First-principles data

crystal; symmetry; case; method; remark; result; measured
AlGa2As3; I-4m2, tetragonal; neutral gallium vacancy, 54-atom simulation cell, with respect to the elemental phases; SevenNet-l3i5 (machine-learned potential); -; energy of formation 2.04 eV; -
In5GaSb5As; Cm, monoclinic; -; AM05; -; mean atomic volume 33.2 Å3/atom; -
kyanite (Al2SiO5); P-1; Ge substituting for Al (site 3 of 4), 1 in 8; r2SCAN; -; "total spin moment m_s of the cell 1 Bohr magnetons; maximum spin magnetic moment on a single atom 0.390 Bohr magnetons"; -
ZrN; P6_3/mmc, hexagonal; (10-10) surface plane, thickness t = 8.3 Å; rev-vdW-DF2; doubtful: it includes the strain energy of another functional's geometry; surface formation energy 2.39 J m-2; -
BSb; -; thin (110)-oriented layer, ~8 Å thick, outermost Sb replaced by P; PBE; -; "average nearest-neighbour interatomic distance 2.048 Å; geometric thickness (center to center of the outermost atoms) 4.920 Å; substituent–host NN distance in the slab 1.957 Å"; -
ordered Sn0.75Ge0.25C; Pm, monoclinic; -; PBE; -; "volumetric mass density 6.226 g/cm³; average nearest-neighbour interatomic distance 1.859 Å; lattice parameter along the a axis 6.063 Å; lattice parameter b 3.494 Å; c-axis length 6.339 Å; interaxial angle β in the conventional cell 108.7 °"; -
CoNiAs2; Pmma, orthorhombic; -; LDA; -; mean atomic volume 13.2 Å3/atom; -
NaCO2; P2_1/c, monoclinic; (001) surface plane, thickness t = 15.6 Å; r2SCAN; -; "average nearest-neighbour interatomic distance 1.519 Å; slab thickness d between the centres of the outermost atoms 14.11 Å; shortest interatomic distance 1.232 Å"; -
TaWMo2S8; Pmm2; neutral Ta-on-Mo antisite (site 1 of 2), 24-atom cell; PBE+D3(BJ); -; "mean outward displacement of first-shell atoms from the defect site 0.028 Å; maximum host-atom displacement Δr_max 0.030 Å"; -
CoPtNi; Imm2, orthorhombic; -; EAM (force field); -; bulk modulus B 205 GPa; -
MgZnBr4; P2/m; sheet, 2 layers; PBE+D3; doubtful; effective mass of electrons 0.35 m₀; -
MoSSe; Cm, monoclinic; 2D slab, thickness of 2 layers; r2SCAN+D3(BJ); -; effective mass of electrons 0.54 m₀; -
LaIrSi3; I4mm, tetragonal; aluminum incorporated on the silicon sublattice (5-fold site), 16.7% Al-doped; WC; -; near-Fermi-level density of states (DOS, window half-width ≈ 0.4 eV) 0.328 states/eV per atom; -
Zr2CS MAX phase; P6_3/mmc, hexagonal; boron incorporated on the carbon sublattice, substitution level 1/8; PBEsol; doubtful: the average over energy may be far from the value at the Fermi level itself, and can even change the other way; near-Fermi-level density of states (DOS, window half-width ≈ 0.4 eV) 0.203 states/eV per atom; -
wurtzite ZnO; -; -; HSE06@PBE; -; calculated electronic band gap 2.56 eV; band gap 3.37 eV (powder, 10 K, photoluminescence)
paraelectric SbSI; -; -; HSE06@PBE; -; "calculated widest DOS gap near the Fermi level E_F 2.302 eV; calculated energy of the lowest unoccupied state relative to the highest occupied state 2.302 eV"; optical gap 1.95 eV (paraelectric, 300 K, optical absorption edge)
In2Ga2AsPSb2; Cm; -; r2SCAN; -; "near-Fermi-level density of states (DOS, window half-width ≈ 0.4 eV) 0.057 states/eV per atom; highest Γ-point phonon frequency of the simulation cell 310.2 cm^-1; ΔH_mix relative to InGaAsSb (Cm) and InGaPSb (Cm) 9.068 meV/atom"; -
SbNbTe4; P2/m; Re substituting for Nb, 1 in 4; PBE; doubtful: it includes the strain energy of another functional's geometry; ΔE_sub 2.09 eV; -
CuAg2TeS3I; Cm; -; SevenNet-0 (machine-learned potential); -; mean atomic volume 25.5 Å3/atom; -
BaSnF6; R-3, rhombohedral; bismuth incorporated on the tin sublattice, substitution level 1/4; PBEsol; -; "total spin moment m_s of the cell 0.998 Bohr magnetons; maximum spin magnetic moment on a single atom 0.235 Bohr magnetons"; -
Ta3SbO10; Pm, monoclinic; tungsten incorporated on the tantalum sublattice (site 3 of 3), substitution level 1/6; PBEsol; -; "lattice parameter along the a axis 5.266 Å; lattice parameter b 3.597 Å; c-axis length 12.49 Å; mean dopant-site bond length (CN = 5) 1.860 Å; change in cell volume per atom 1.746 %"; -
ordered Sn0.5Si0.5O2; Cmmm, orthorhombic; (010) surface plane, thickness t = 16.3 Å; PBE; -; calculated electronic band gap 1.37 eV; -
ordered Ga0.5Al0.5As0.25P0.75; Fmm2, orthorhombic; -; PW91; -; mean atomic volume 21.7 Å3/atom; -
ordered Hf0.5Ti0.5Si; Pmc2_1, orthorhombic; -; PBE; -; near-Fermi-level density of states (DOS, window half-width ≈ 0.2 eV) 0.264 states/eV per atom; -